Ta3W6NbNi2 (space group Immm) was studied in LDA (VWN), where its density of states within about 0.4 eV of the Fermi level equals 0.839 states/eV per atom.

tetragonal Ba2AuInO4 (space group P4/mmm) was studied in LAK (remark: doubtful: it includes the strain energy of another functional's geometry), where its formation energy equals -2.2 eV per atom.

tetragonal YScCdAg (space group P4mm) was studied in GGA-PBEsol, where its formation energy equals -0.3 eV per atom.

Within HSE06 hybrid DFT, orthorhombic RbAu2PTe4 (space group I222) is found to have a density of 5.766 g/cm³, a mean distance to the nearest neighbour of 2.679 Å, a lattice constant a of 6.926 Å, a lattice constant b of 8.934 Å, a lattice constant c of 9.502 Å and a mean distance from the Te site to its 2 nearest neighbours of 2.533 Å.

rhombohedral Sn2Te3 (space group R-3m) was studied in r2SCAN+rVV10, where its formation energy equals -0.2 eV per atom.

tetragonal HfFeGa5 (space group P4/mmm) was studied in vdW-DF-cx, where its calculated band gap equals 0.0 eV.

GaBP2 (space group P-4m2) (+2.4% biaxial strain in the (110) plane) was studied in GGA-PBEsol, where its lattice constant a equals 3.482 Å, its lattice constant c equals 5.255 Å, its density equals 3.718 g/cm³, its mean distance to the nearest neighbour equals 2.123 Å, its shortest distance from P to its first shell of neighbours equals 2.059 Å and its longest distance from P to its first shell of neighbours equals 2.317 Å.

Within optB86b-vdW+U, rhombohedral GdScO2 (space group R-3m) (at p = 8 GPa) is found to have a largest spin moment on one atom of 6.842 μB.

Within r2SCAN-L, tetragonal Cs3KTe2 (space group P-4m2) is found to have a formation energy of -1.2 eV per atom.

cubic SrCaAlTaO6 (space group F-43m) was studied in BLYP, where its calculated band gap equals 3.7 eV.

Zn2As2O7 (space group C2/m) (at 15 GPa) was studied in PET-OMat-S (machine-learned potential) (remark: without LO-TO splitting), where its highest zone-center phonon frequency equals 1017 cm⁻¹.

tetragonal LaLuCu2O2Se2 (space group P4mm) (uniaxially strained by -0.8% along [100]) was studied in HSE06 hybrid DFT, where its calculated band gap equals 2.1 eV.

TaNbAl4 (space group F-43m) was studied in GGA-PBEsol, where its formation energy equals -0.2 eV per atom.

rhombohedral CsSbTe2 (space group R-3m) was studied in MVS, where its mean electron effective mass equals 0.22 electron masses.

Within GGA-PBEsol, La2AuCuGe2 (space group P-6m2) (remark: without LO-TO splitting) is found to have a highest zone-center phonon frequency of 210 cm⁻¹.

Within HSE06 hybrid DFT, monoclinic Ca6Se4S (space group C2) is found to have a highest zone-centre vibration of the computed cell of 250.5 cm⁻¹ and an energy of mixing from Ca6S5 and Ca6Se5 in the C2/m structure of 4.786 meV/atom.

Within r2SCAN meta-GGA, TaMo2SiC4 (space group P3m1) is found to have a lowest optical phonon at the zone centre (negative if imaginary) of 93.09 cm⁻¹.

stannite Cu2ZnSiS4 was studied in DFT-LDA, where its hole mass (harmonic mean over directions) equals 0.490 m_e.

tetragonal Au4GaAl3 (space group P4/mmm) was studied in GGA-PBEsol, where its volume equals 16 Å³ per atom.

Within HSE06+D3(BJ), SbP3O4F4 (space group P1) is found to have a lowest optical phonon at the zone centre (negative if imaginary) of 50.04 cm⁻¹.

Within GFN1-xTB (tight binding), trigonal In6As5Sb (space group P3m1) (remark: without LO-TO splitting) is found to have a highest zone-center phonon frequency of 241 cm⁻¹.

Within HSE06 hybrid DFT, tetragonal Fr2AgBiBr5Cl (space group I4mm) is found to have a calculated band gap of 2.3 eV.

zinc-blende CdSe ((110) in-plane biaxial strain of -1%) was studied in GGA-PBEsol, where its volume equals 28 Å³ per atom. Experiment gives unstrained CdSe (P63mc) a volume of 28.05 Å³/atom (diffraction).

Within PET-MAD-S 1.6 (machine-learned potential), orthorhombic Zr3Mo (space group Immm) is found to have a formation energy of 0.0 eV per atom.

Sn2Si3 (space group Cm) was studied in vdW-DF2, where its volume equals 28 Å³ per atom.

Within r2SCAN meta-GGA, orthorhombic BaCaCu4Si4 (space group Cmmm) (constrained to the BaCaAu4Si4 lattice) (remark: without LO-TO splitting) is found to have a highest zone-center phonon frequency of 283 cm⁻¹.

Within GFN1-xTB (tight binding), rhombohedral GaAl6As5Sb2 (space group R3m) is found to have a volume of 23 Å³ per atom.

tetragonal Hf4IrAu (space group P4/mmm) (ε = +3% along [001], all other strain components zero) was studied in TPSS, where its density of states within about 0.2 eV of the Fermi level equals 0.528 states/eV per atom.

Within MACE-MPA-0 (machine-learned potential), MgLa2HfO6 (space group R3) is found to have a shear modulus (Hill average) of 63.99 GPa, a Young's modulus (Hill average) of 159.3 GPa, an elastic constant C11 of 245.7 GPa, an elastic constant C12 of 111.0 GPa, an elastic constant C13 of 52.24 GPa and an elastic constant C33 of 112.7 GPa.

BePbS2 (space group Pmc21) was studied in PBEsol+U, where its volume equals 22 Å³ per atom.

Within GGA-PBEsol, orthorhombic V3CN2 (space group Immm) is found to have a density of states within about 0.2 eV of the Fermi level of 0.690 states/eV per atom, a shear modulus (Hill average) of 185.9 GPa, a Young's modulus (Hill average) of 470.1 GPa, a Poisson's ratio (Hill average) of 0.264, a longitudinal speed of sound in a polycrystal of 9.642 km/s and a transverse speed of sound in a polycrystal of 5.460 km/s.

monoclinic AlGaS2Se (space group Cm) was studied in SevenNet-0+D3(BJ) (machine-learned potential), where its highest zone-centre vibration of the computed cell equals 396.1 cm⁻¹.